DFT results

Q: What does HSE06 give for the (100) surface of Hg5S3Se2 [C2] (9.5 Å film)?
A: The calculated minimum direct band gap is 2.055 eV.

Q: What does HSE06 give for the (010) Ba1 O6 V2 surface [C2/m, no. 12] (7.5 Å thick layer)?
A: The calculated minimum direct band gap is 4.605 eV.

In experiments on Nb1 O4 Sc1 (P2/c), the optical gap is 4.8 eV (from a fit with excitons, not a Tauc plot, at room temperature, by diffuse reflectance, on a powder).
Task: estimate the HISS result for Nb1 O4 Sc1 [C2/c, no. 15].
Answer: calculated minimum direct band gap 5.965 eV

Task: estimate the PBEsol result for the (010) Ag1 Sc1 Se1 Sr1 Te2 surface [Cmcm, no. 63] (14.1 Å thick layer).
Answer: calculated minimum direct band gap 0.661 eV

Q: What does r2SCAN give for the (010) surface of SrAu2SiSe4 [I222] (11.6 Å film)?
A: The calculated minimum direct band gap is 1.690 eV.

Task: estimate the r2SCAN result for a (001) thin film of Bi1 Cu1 O3 (around 13 Å in thickness, indices relative to the ordered structure's axes, outermost Bi exchanged for As).
Answer: calculated minimum direct band gap 0.787 eV

Q: What does r²SCAN+D3(BJ) give for As1 Ca2 Ga1 Ge1 [P2₁/m, no. 11] (remark: doubtful: the gap is so narrow that the bands may be crossed or inverted)?
A: The calculated minimum direct band gap is 0.737 eV.

Task: estimate the HSE06 result for the (112̄0) Cd2 Mg1 S1 Te2 surface [P3m1, no. 156] (6.6 Å thick layer).
Answer: calculated minimum direct band gap 2.615 eV

Task: estimate the HISS+SOC result for PbZnTe2 [P3m1].
Answer: calculated minimum direct band gap 0.570 eV and directional harmonic mean hole mass ⟨1/m_h*⟩⁻¹ 0.177 m_e

Task: estimate the HSE06 result for the (010) As2 B4 P1 Sb1 surface [Cm, no. 8] (3.4 Å thick layer).
Answer: calculated minimum direct band gap 2.154 eV

In the lab, bulk Sb1 Si1 Te3 (R-3) shows a band gap of 0.6 eV (powder, optical absorption edge).
Task: estimate the r²SCAN+D3(BJ) result for a freestanding sheet of Sb1 Si1 Te3 [R3̄, no. 148] (4 monolayers).
Answer: calculated minimum direct band gap 0.878 eV

Task: estimate the HISS+SOC result for the (11-20) surface of CsZnAs [P-6m2] (8.4 Å film).
Answer: calculated minimum direct band gap 2.016 eV

Measurements on Al0.2Ga0.8As (alloy, F-43m) find a band gap of 1.76 eV (film, low temperature, -400 mV bias, photocurrent onset).
Q: What does LDA give for Ga4AlAs5 [Cm]?
A: The calculated minimum direct band gap is 0.577 eV.

Task: estimate the HISS result for the (101̄0) C1 Mg1 N2 surface [R3̄m, no. 166] (7.5 Å thick layer).
Answer: calculated minimum direct band gap 1.288 eV

Q: What does PBEsol give for Ge1 O8 Sn2 Zn2 [C2/m, no. 12]?
A: The calculated minimum direct band gap is 1.767 eV.

Q: What does HSE06 give for the (11-20) surface of CaZnSbH [R3m] (8.6 Å film)?
A: The calculated minimum direct band gap is 1.858 eV.

Q: What does HSE06@PBE give for the (010) ordered Ga₀.₅Al₀.₅N surface [Cm, no. 8] (6.3 Å thick layer)?
A: The calculated minimum direct band gap is 3.572 eV.

Task: estimate the HSE12s+SOC result for the (110) As1 Bi1 Ga2 surface [I4̄2d, no. 122] (6.4 Å thick layer).
Answer: calculated minimum direct band gap 0.577 eV

Q: What does HSE12 give for the (110) Pb1 S2 surface [Pa3̄, no. 205] (9.7 Å thick layer)?
A: The calculated minimum direct band gap is 2.318 eV.

Task: estimate the HISS result for the (010) Cu2 Hf1 S3 surface [P2₁/m, no. 11] (7.3 Å thick layer).
Answer: calculated minimum direct band gap 2.631 eV

Q: What does HSE12 give for the (112̄0) Lu2 O2 Se1 surface [P3̄m1, no. 164] (7.4 Å thick layer)?
A: The calculated minimum direct band gap is 3.228 eV.

Task: estimate the rSCAN result for the (101̄0) Pb1 S1 Se1 Sn1 surface [R3̄m, no. 166] (6.0 Å thick layer).
Answer: calculated minimum direct band gap 0.899 eV

Task: estimate the HSE03 result for In3AsS3 [Cm].
Answer: calculated minimum direct band gap 1.084 eV and directional harmonic mean hole mass ⟨1/m_h*⟩⁻¹ 0.605 m_e

Q: What does HISS give for the (101) Cs2 I4 Te1 surface [I4/mmm, no. 139] (6.4 Å thick layer)?
A: The calculated minimum direct band gap is 3.067 eV.

Task: estimate the HISS result for the (112̄0) ordered Sn₀.₈Ge₀.₂Te surface [R3̄m, no. 166] (4.4 Å thick layer).
Answer: calculated minimum direct band gap 1.104 eV

Q: What does r2SCAN give for the (010) Cd1 Rb1 Se2 Tl1 surface [C2/m, no. 12] (4.4 Å thick layer)?
A: The calculated minimum direct band gap is 2.426 eV.

In experiments on bulk CeO2 (fluorite, Fm-3m), the smallest direct gap is 3.37 eV (powder, diffuse reflectance).
Q: What does HSE06 give for the (111) facet of ceria (CeO₂) (15.6 Å thick layer)?
A: The calculated minimum direct band gap is 3.671 eV.

In experiments on Cd1 I2 (P63mc), the smallest direct gap is 3.8 eV (at an unstated temperature, by optical reflectivity, on a single crystal).
Q: What does r²SCAN+D3(BJ) give for Cd1 I2 [P3̄m1, no. 164]?
A: The calculated minimum direct band gap is 2.828 eV.

Task: estimate the HISS result for the (100) Pb3 S1 Se1 Te1 surface [C2/m, no. 12] (6.5 Å thick layer).
Answer: calculated minimum direct band gap 0.909 eV

Q: What does sX-LDA give for the (001) Ba1 O4 Te1 surface [P2₁/c, no. 14] (6.8 Å thick layer)?
A: The calculated minimum direct band gap is 4.170 eV.

Task: estimate the HSE12s result for the (010) surface of Pb4SnSe2Te3 [Imm2] (12.6 Å film).
Answer: calculated minimum direct band gap 1.331 eV

Q: What does HSE06 give for S5 Se1 Sr6 [C2/m, no. 12]?
A: The calculated minimum direct band gap is 3.805 eV.